Li3Cu2 (Fmmm) by PET-MAD-S 1.6 (machine-learned potential) → maximum zone-centre vibrational frequency of the computational cell 429.3 1/cm
TaSiAs (P4/nmm) by GGA-PBEsol → lattice parameter a 3.480 Å, lattice parameter c 7.854 Å, density ρ 9.917 g cm⁻³, mean distance to the closest neighbouring atom 2.596 Å [experimental value: a = 3.499, c = 7.857 Å (tetragonal)]
Cs2NaLuI6 (Fm-3m) by HSE06 → calculated smallest direct gap 4.511 eV
MgAlGaSnAs4 (I-4) by HSE06 → lattice parameter a 5.855 Å, lattice parameter c 11.75 Å, density ρ 4.448 g cm⁻³, mean distance to the closest neighbouring atom 2.510 Å, shortest Sn nearest-neighbour distance 2.606 Å, first-shell Sn bond distance (max.) 2.606 Å
LaHS2 (P21/m), under uniaxial strain of -3% in the [100] direction, other dimensions fixed by LDA → calculated electronic band gap 2.2 eV
β-SiC, +1.5% (110) biaxial strain by GGA-PBEsol → lowest optical phonon frequency at Γ (imaginary shown as negative) 751.6 1/cm
ZrAl2Si (I4/mmm) by HSE06 (remark: without LO-TO splitting) → highest optical phonon frequency at Γ 337 1/cm
α-Ga4GeO8 by r²SCAN → atomic volume 11 Å³/atom [experimental value: volume 10.84 Å³/atom (diffraction)]